Q: What does DFT-r2SCAN give for L12 MgAg3 in Pm-3m (-2.4% biaxial strain in the (001) plane)?
A: The volume is 17.3 Å³/atom.
Experimentally, unstrained MgAg3 (Pm-3m) has a volume of 17.34 Å³/atom (diffraction).

Task: estimate the DFT-PBEsol result for LaSi2 in I4/mmm.
Answer: volume 24.5 Å³/atom

Task: estimate the DFT-PBEsol result for TiRu2 in Cmmm.
Answer: volume 14.0 Å³/atom

Task: estimate the DFT-PBEsol result for hexagonal La2O3.
Answer: volume 16.0 Å³/atom
As measured, La2O3 (Ia-3) has a volume of 18.62 Å³/atom (diffraction).

Task: estimate the DFT (LDA) result for LiMgPdSn in F-43m.
Answer: volume 16.0 Å³/atom
Experiment gives LiMgPdSn (F-43m) a volume of 16.54 Å³/atom (diffraction).

Task: estimate the DFT (LDA) result for fluorite-type CoSi2 in Fm-3m (-1% uniaxial strain along [110]).
Answer: volume 12.2 Å³/atom
In experiments on unstrained CoSi2 (Fm-3m), the volume is 12.87 Å³/atom (diffraction).

Task: estimate the WC result for NaNCO in R3m.
Answer: volume 14.4 Å³/atom
As measured, NaNCO (R3m) has a volume of 13.93 Å³/atom (diffraction).

Task: estimate the PET-OMAD-S (machine-learned potential) result for NaCl-type LaS (at 2 GPa).
Answer: volume 24.0 Å³/atom
In the lab, LaS (Fm-3m) at ambient pressure shows a volume of 25.08 Å³/atom (diffraction).

Task: estimate the PET-OMat-S (machine-learned potential) result for Sr2ZnN2 in I4/mmm (at 20 GPa).
Answer: volume 15.9 Å³/atom
As measured, Sr2ZnN2 (I4/mmm) at ambient pressure has a volume of 19.24 Å³/atom (diffraction).

Q: What does SCAN give for SiGe in P-3m1 (+1% biaxial strain in the (0001) plane)?
A: The volume is 21.7 Å³/atom.

Task: estimate the PET-OMAD-S (machine-learned potential) result for TaCu2Ga in Fm-3m.
Answer: volume 13.6 Å³/atom

Q: What does DFT (LDA) give for L12 PtCu3 (+2.4% uniaxial strain along [001])?
A: The volume is 12.0 Å³/atom.

Q: What does PET-OMat-S (machine-learned potential) give for GaAl2N3 in I-4m2?
A: The volume is 11.0 Å³/atom.

Q: What does PET-OMat-S (machine-learned potential) give for AlMoC2 in P-6m2?
A: The volume is 11.6 Å³/atom.

Task: estimate the DFT-PBE result for CsCl-type RuAl.
Answer: volume 13.5 Å³/atom
As measured, it has a volume of 13.39 Å³/atom (diffraction).

Q: What does DFT-PBE give for tetragonal perovskite PbTiO3 (-1% biaxial strain in the (001) plane) (remark: doubtful: it relaxed to a cell whose proportions differ from the given one's by over 8%)?
A: The volume is 14.0 Å³/atom.
Experimentally, unstrained PbTiO3 (P4mm) has a volume of 12.62 Å³/atom (298 K, diffraction).

Task: estimate the DFT-PBEsol result for LuAuGe in P63mc (at 8 GPa).
Answer: volume 18.2 Å³/atom
In experiments on LuAuGe (P63mc) at ambient pressure, the volume is 19.68 Å³/atom (diffraction).

Task: estimate the DFT-PBEsol result for zinc-blende ZnO (+2% uniaxial strain along [001]).
Answer: volume 11.8 Å³/atom
When unstrained ZnO (P63mc) is measured, the volume is 11.80 Å³/atom (diffraction).

Q: What does RPBE give for cubic ZnSe (+1% biaxial strain in the (111) plane)?
A: The volume is 25.8 Å³/atom.
In experiments on unstrained ZnSe (F-43m), the volume is 22.55 Å³/atom (diffraction).

Task: estimate the DFT-PBEsol result for α-GaN (-2.25% biaxial strain in the (0001) plane).
Answer: volume 11.0 Å³/atom
When unstrained GaN (P63mc) is measured, the volume is 11.52 Å³/atom (diffraction).

Q: What does SCAN give for AlB3N4 in P-43m?
A: The volume is 7.0 Å³/atom.

Q: What does DFT-r2SCAN give for B2 ScCd in Pm-3m?
A: The volume is 21.8 Å³/atom.

Q: What does DFT-r2SCAN give for Ba2N in R-3m?
A: The volume is 35.6 Å³/atom.
Measurements on it find a volume of 35.03 Å³/atom (293 K, diffraction).

Q: What does PET-OMAD-S (machine-learned potential) give for Mg8Si3Ge in Pm-3m?
A: The volume is 21.2 Å³/atom.